Calculated properties

[isotropic Eliashberg theory in r2SCAN] HoCu2In (Fm-3m): T_c (isotropic Migdal–Eliashberg) = 0.0 K
[r2SCAN meta-GGA] Na2MgSn (P63/mmc): mean atomic volume = 27.6 Å^3/atom [experiment: volume = 27.85 Å³/atom (293 K, diffraction)]